Tl2Ga2S3Te (space group Pm) by r²SCAN → reciprocal of the direction-averaged inverse hole effective mass 0.477 m_0
TaPtSi (space group Pnma) by GGA-PBEsol → formation enthalpy -0.77 eV atom⁻¹
YZn₂Tl (space group Cmcm) by LDA → density of electronic states g(E) within roughly 0.2 eV on either side of the Fermi level 0.376 states/eV per atom
PbBi2O6 (space group P-31m) by PET-OMat-S (machine-learned potential) → isotropic shear modulus μ (Hill approximation) 33.77 GPa, Young's modulus E in the Hill approximation 87.86 GPa, elastic stiffness coefficient c11 162.4 GPa, elastic stiffness coefficient c12 84.82 GPa, elastic stiffness coefficient c13 45.01 GPa, elastic stiffness coefficient c33 70.70 GPa
LiHg₂TlTe₄ (space group I4̄2m) by LDA → formation enthalpy -0.29 eV atom⁻¹
SrHfGe2O6 (space group F-43m) by r²SCAN → formation enthalpy -2.41 eV atom⁻¹
MoCo7 (space group P-6m2) by GGA-PBEsol → lowest optical-branch frequency at the BZ center (negative for an imaginary mode) 135.2 cm^-1
AlFeO₃ (space group R3̄c) by GGA-PBEsol (remark: doubtful) → V/N 8.8 Å3/atom; vs measured: AlFeO3 (Pna21): volume 9.82 Å³/atom (30 K, diffraction)
Ta2NbSe4 (space group Pm) by GGA-PBEsol → V/N 21.1 Å3/atom
C₂₀H₁₇ClN₂O₄ (space group P1) by optB88-vdW (remark: doubtful) → electron effective mass 6.21 m_0
V₃Ta₅ (space group P4/mmm) by RPA@r2SCAN → formation enthalpy 0.03 eV atom⁻¹
Co₂AgS₄ (space group Fd3̄m), at p = 7.5 GPa by r²SCAN → density of electronic states g(E) within roughly 0.4 eV on either side of the Fermi level 0.441 states/eV per atom
ilmenite-type lithium niobate, +2.25% uniaxial deformation along [11̄00] by HSE06 → V/N 11.2 Å3/atom; vs measured: unstrained LiNbO3 (R-3): volume 11.26 Å³/atom (diffraction)
Fe₅Pt₄Ni (space group Pmmm) by MACE-MPA-0 (machine-learned potential) → V/N 13.6 Å3/atom
Li₂HgSiSe₃Te (space group P1), ordered, space group P1, 50% unlike pairs by r2SCANh → computed E_g 1.75 eV
Sr₂FeZnO₆ (space group Fm3̄m), at p = 9 GPa by TM → density of electronic states g(E) within roughly 0.2 eV on either side of the Fermi level 0.475 states/eV per atom, spin polarization ratio near the Fermi energy -64.89 %, largest on-site spin moment 2.287 μB
Au₂PbSb (space group P4/mmm) by GGA-PBEsol → density of electronic states g(E) within roughly 0.2 eV on either side of the Fermi level 0.441 states/eV per atom, average electron speed at the Fermi level 11.17 10⁵ m/s
CoAg (space group R3̄m), spins antiparallel between neighbouring (101̄1) planes by GGA-PBEsol → magnetic moment per atom 0.00 μB/atom
Sr₃MgFe₂O₉ (space group P3m1) by HSE06 → computed lowest direct band-gap energy E_dir 1.683 eV, largest on-site spin moment 2.755 μB
Ti₃MoAl₂ (space group P3̄m1), +1.5% uniaxial deformation along [0001] by HSEsol (remark: doubtful: the average over energy may be far from the value at the Fermi level itself, and can even change the other way) → density of electronic states g(E) within roughly 0.2 eV on either side of the Fermi level 0.218 states/eV per atom
LaRuPbSi (space group P2₁/m) by LDA (remark: doubtful: it includes the strain energy of another functional's geometry) → formation enthalpy -0.66 eV atom⁻¹
4H-zinc selenide, relaxed from P63mc polymorph 2 by Stillinger-Weber (force field) → V/N 22.8 Å3/atom; vs measured: ZnSe (F-43m): volume 22.76 Å³/atom (diffraction)
Mo₂VSe₂Te₄ (space group P3m1), biaxially strained by +2% in the (0001) plane by LDA → magnetic moment per atom 0.08 μB/atom
RhFeNi₂O₆ (space group R3), ordered, space group R3, 50% unlike pairs by GGA-PBEsol (remark: doubtful) → V/N 9.2 Å3/atom